rigid-ion Morse (force field) gives Sn2Ni2BaO7 (I4/mmm) (remark: not the ground state; without LO-TO splitting) a highest optical phonon frequency at Γ of 720 cm-1. MACE-MPA-0 (machine-learned potential) gives SnFeRuZr (F-43m) (+0.8% uniaxial strain along [110]) (remark: without LO-TO splitting) a highest optical phonon frequency at Γ of 199 cm-1. r2SCAN gives GaHg2Ca3 (P4/mmm) (remark: without LO-TO splitting) a highest optical phonon frequency at Γ of 178 cm-1. PET-OMat-S+D3(BJ) (machine-learned potential) predicts that BaAlSnH (P3m1) (remark: without LO-TO splitting) has a highest optical phonon frequency at Γ of 1304 cm-1. MACE-MPA-0 (machine-learned potential) predicts that gallium antimonate (P21/c) (remark: without LO-TO splitting) has a highest optical phonon frequency at Γ of 762 cm-1. r2SCAN predicts that Nb2ScK3O8 (P-3m1) (on the lattice of K3LuNb2O8) (remark: without LO-TO splitting) has a highest optical phonon frequency at Γ of 888 cm-1. HSE06 gives ZnAgAl (P-6m2) (remark: without LO-TO splitting) a highest optical phonon frequency at Γ of 164 cm-1. r2SCAN predicts that SnGe4SiN8 (R3m) (remark: without LO-TO splitting) has a highest optical phonon frequency at Γ of 854 cm-1. r2SCAN predicts that Hg2Cd2MgTe5 (R3m) (-1% biaxial strain in the (0001) plane) (remark: without LO-TO splitting) has a highest optical phonon frequency at Γ of 261 cm-1. PET-OMAD-S (machine-learned potential) predicts that RbN3 (R-3m) (remark: without LO-TO splitting) has a highest optical phonon frequency at Γ of 2126 cm-1. In experiments on RbN3 (I4/mcm), the highest zone-centre phonon is 2008 cm⁻¹ (infrared). HSE06 predicts that BiY2O2 (I4/mmm) (+1.2% biaxial strain in the (100) plane) (remark: without LO-TO splitting) has a highest optical phonon frequency at Γ of 538 cm-1. MACE-MPA-0 (machine-learned potential) predicts that HgCd4STe4 (R3m) (-0.8% biaxial strain in the (0001) plane) (remark: without LO-TO splitting) has a highest optical phonon frequency at Γ of 243 cm-1. PBEsol gives CdPb3Te4 (Pmmm) (+2% biaxial strain in the (001) plane) (remark: without LO-TO splitting) a highest optical phonon frequency at Γ of 113 cm-1. PBEsol predicts that PbTe (P21/m) (at 1.5 GPa) (remark: without LO-TO splitting) has a highest optical phonon frequency at Γ of 108 cm-1. As measured, PbTe (rock salt, Fm-3m) at ambient pressure has a highest zone-centre phonon of 18 cm⁻¹ (5 K, optical spectroscopy). rVV10 gives InSe (R-3m) (remark: without LO-TO splitting) a highest optical phonon frequency at Γ of 210 cm-1. When InSe (γ (3R), R3m) is measured, the highest zone-centre phonon is 225 cm⁻¹ (single crystal, A1 nonpolar mode, Raman scattering). PBEsol predicts that Ga2ZnAuLa (I-4m2) (remark: without LO-TO splitting) has a highest optical phonon frequency at Γ of 228 cm-1. PBEsol gives wurtzite cadmium(II) oxide (remark: without LO-TO splitting) a highest optical phonon frequency at Γ of 433 cm-1. In the lab, CdO (rocksalt, Fm-3m) shows a highest zone-centre phonon of 262 cm⁻¹ (infrared measurements). HSE06 gives InV3 (Cmmm) (remark: without LO-TO splitting) a highest optical phonon frequency at Γ of 288 cm-1. PET-OMAD-S+D3(BJ) (machine-learned potential) predicts that Cd2Mg2CsAs3 (Pmmm) (remark: without LO-TO splitting) has a highest optical phonon frequency at Γ of 273 cm-1. r2SCAN predicts that NiAs-type SnAu (+1% uniaxial strain along [1-100]) (remark: doubtful: the k-mesh, or the interpolation on it, may be too coarse; without LO-TO splitting) has a highest optical phonon frequency at Γ of 158 cm-1. PBEsol predicts that PdPt7 (Fm-3m) (remark: without LO-TO splitting) has a highest optical phonon frequency at Γ of 216 cm-1. HSE06 predicts that Mg2Zn2SeTe3 (R3m) (+1% uniaxial strain along [11-20]) (remark: without LO-TO splitting) has a highest optical phonon frequency at Γ of 289 cm-1. MACE-MPA-0 (machine-learned potential) predicts that AuCuPb2O4 (P4/mmm) (remark: without LO-TO splitting) has a highest optical phonon frequency at Γ of 613 cm-1. MACE-MPA-0 (machine-learned potential) predicts that ordered Zn0.5Cd0.5O (P4/mmm) (+3.6% uniaxial strain along [001], other dimensions held) (remark: without LO-TO splitting) has a highest optical phonon frequency at Γ of 387 cm-1.